Computed values

With GGA-PBEsol, we obtain for Au5ScSi (space group P4/mmm, No. 123) a mean atomic volume of 17.6 Å3/atom. With WC, we obtain for Mo2Si (space group I4/mcm, No. 140) a mean density of states in a window of roughly ±0.2 eV centred on E_F of 0.776 states/eV per atom. With MACE-MPA-0 (machine-learned potential), we obtain for Au2CuV (space group I-4m2, No. 119) (remark: not the ground state) a bulk modulus B of 133 GPa. With GGA-PBEsol, we obtain for Ni3Mo (space group Pmmm, No. 47) a lowest optical-branch frequency at the BZ center (negative for an imaginary mode) of 115.1 cm⁻¹, a λ_ep of 0.371 and an electron mean free path (EMFP) at 300 K of 5.165 nm. Calculations on rutile GeO2 (space group P4_2/mnm, No. 136) (+4.5% [001]/[100] shear strain) with r²SCAN (remark: without LO-TO splitting) yield a highest phonon wavenumber at q = 0 (without LO–TO splitting) of 855 cm⁻¹. As measured, unstrained GeO2 (rutile-type, P42/mnm) has a highest zone-centre phonon of 873 cm⁻¹ (300 K, micro-Raman spectroscopy). With GGA-PBEsol, we obtain for BaSWO6 (space group P3, No. 143) a mean atomic volume of 15.4 Å3/atom. Calculations on Bi2Au2CaBa (space group P-3m1, No. 164) (at the lattice parameters of BaCaAu2Sb2) with GGA-PBEsol yield a mean density of states in a window of roughly ±0.2 eV centred on E_F of 0.138 states/eV per atom. With MACE-MPA-0 (machine-learned potential), we obtain for Mo2TiTa3 (space group P4/mmm, No. 123) a bulk modulus B of 200 GPa. With PET-OMat-S (machine-learned potential), we obtain for Li2NaP (space group Fm-3m, No. 225) a formation energy from the elements of -0.56 eV atom⁻¹. With BEEF-vdW, we obtain for PtSnZr2Se4Te4 (space group Cm, No. 8) a mean density of states in a window of roughly ±0.4 eV centred on E_F of 0.206 states/eV per atom and a mixing energy relative to ZrPtSe2Te2 and ZrSnSe2Te2 in the Pm structure of 10.23 meV per atom. Calculations on Zn2Hg2SSe3 (space group R3m, No. 160) with Stillinger-Weber (force field) yield a mean atomic volume of 24.5 Å3/atom. With rVV10, we obtain for 2H-TaS2 (space group P6_3/mmc, No. 194) (+1.5% axial strain in the [11-20] direction) a lowest optical-branch frequency at the BZ center (negative for an imaginary mode) of 24.51 cm⁻¹. Calculations on GaMg2 (space group P-62m, No. 189) with r²SCAN yield a formation energy from the elements of -0.16 eV atom⁻¹. In experiments on GaMg2 (P-62c), the formation enthalpy is -27.2 kJ/mol, or -0.0941 eV/atom (derived from measured fusion and liquid mixing enthalpies, fusion and mixing calorimetry). Calculations on HgCu4 (space group I4/m) (+2% uniaxial strain along [110]) with PET-OMat-S (machine-learned potential) yield a lowest optical-branch frequency at the BZ center (negative for an imaginary mode) of 94.29 cm⁻¹. Calculations on Li6OTe2 (space group Fm-3m, No. 225) with SevenNet-l3i5 (machine-learned potential) yield a speed of sound (longitudinal, polycrystalline) of 3.648 km/s, a transverse wave speed c_T in a polycrystalline solid of 2.012 km/s and a θ_D from the mean sound velocity of 254.4 K. Calculations on GeC (space group P-6m2, No. 187) with r²SCAN yield a mean atomic volume of 11.1 Å3/atom. Calculations on BiInCdMg (space group Pmmm, No. 47) (-1.6% axial strain in the [001] direction) with r²SCAN yield a mean density of states in a window of roughly ±0.2 eV centred on E_F of 0.369 states/eV per atom and a mean Fermi velocity ⟨v_F⟩ of 10.24 10⁵ m/s. Calculations on Ga5N2P2As (space group R3m, No. 160) with r2SCAN+SOC yield a mean density of states in a window of roughly ±0.2 eV centred on E_F of 0.050 states/eV per atom. With WC, we obtain for ordered Ta0.25Nb0.75Mo (space group Pmmm, No. 47) (remark: doubtful: it includes the strain energy of another functional's geometry) a formation energy from the elements of -0.14 eV atom⁻¹. With GGA-PBEsol, we obtain for A15 AlMo3 a ρ(300 K) of 19.3 micro-ohm cm. Experiment gives AlMo3 (Pm-3n) a resistivity of 45.9 μΩ cm (293 K). With SCAN, we obtain for cubic perovskite CaRbCl3 a mean atomic volume of 30.8 Å3/atom. Calculations on AlW3 (space group P4/mmm) with PET-MAD-S 1.6 (machine-learned potential) (remark: without LO-TO splitting) yield a highest phonon wavenumber at q = 0 (without LO–TO splitting) of 339 cm⁻¹. Calculations on RuNiLaSi2 (space group I-4m2, No. 119) with HSE (remark: without LO-TO splitting) yield a highest phonon wavenumber at q = 0 (without LO–TO splitting) of 392 cm⁻¹. Calculations on SnCdNa2Cl6 (space group R3, No. 146) with PET-MAD-S 1.6 (machine-learned potential) yield a formation energy from the elements of -1.58 eV atom⁻¹.